First-principles data

We ran DFT-HSE06 on Sr2(VO)3(SeO3)5 (Pnma) (on the r2SCAN+U structure) and found that its calculated E_g^dir is 4.00 eV.

In the lab, TiS2 (P-3m1) shows a volume of 19.14 Å³/atom (diffraction). When 1T-TiS2 is calculated with revTPSS, the volume per atom is 19.7 Å³ per atom.

When Fe3Si (Fm-3m) is measured, the Debye temperature is 501 K (from elastic constants at 0 K). We ran MS2 on D03 Fe3Si and found that its speed of sound for longitudinal waves is 7.26 km s⁻¹, its shear-wave speed is 4.09 km s⁻¹ and its Θ_D is 606 K.

Experimentally, RbSb (P212121) has a volume of 42.17 Å³/atom (diffraction). When RbSb (P212121) is calculated with DFT-PBEsol, the volume per atom is 41.8 Å³ per atom.

Measurements on Cr (Im-3m) find a volume of 11.99 Å³/atom (diffraction). When α-Cr is calculated with rev-vdW-DF2, the volume per atom is 11.4 Å³ per atom.

When CuCd(SeO3)2 (P21/c) (at the r²SCAN equilibrium geometry) is calculated with r²SCAN with independent particles and HSE06's gap, where absorption reaches 1 per μm, the calculated optical energy gap is 4.09 eV.

When CrPt3 (Pm-3m) is measured, a = 3.874 Å (quoted Cr-Cr distance along the cube edge). When L12 CrPt3 is calculated with DFT-r2SCAN, the lattice parameter along the a axis is 3.906 angstrom.

We ran DFT (LDA) on LaPt (Cmcm) and found that its volume per atom is 23.7 Å³ per atom.

When Tc (P63/mmc) is measured, the volume is 14.30 Å³/atom (diffraction). We ran PBEsol, at 300 K with vibrations, on the crystal relaxed again in that on hcp Tc (P63/mmc) and found that its volume per atom is 14.1 Å³ per atom.

Experimentally, CoCl2 (R-3m) has an ordered moment of 3.1 μB (rhombohedral, for Co, neutron diffraction). We ran DFT (LDA) on CdCl2-type CoCl2 and found that its spin contribution to the Co magnetic moment is 2.38 Bohr magnetons.

When Cd3P2 (P42/nmc) is measured, the formation enthalpy is -113 kJ/mol (298 K). We ran BLYP on α-Cd3P2 (P42/nmc) and found that its formation energy is -0.12 eV per atom.

As measured, NiCr2O4 (Fd-3m) has an optical gap of 1.8 eV (spinel, ceramic, 298 K, UV-Vis absorption). When NiCr2O4 (Fd-3m) is calculated with r²SCAN0, the calculated E_g is 5.43 eV.

When Ag2WO4 (Pnn2) is calculated with r²SCAN+D4, the highest zone-center phonon frequency with LO-TO splitting is 897 1/cm.

When La3Ni (Pnma) is calculated with revTPSS, the magnetic moment per atom is 0.00 μB per atom.

We ran DFT-r2SCAN on perovskite CaSnO3 and found that its calculated E_g^dir is 3.36 eV.

When α-BeH2 (Ibam) is calculated with HSE06+D3, the calculated E_g^dir is 6.49 eV.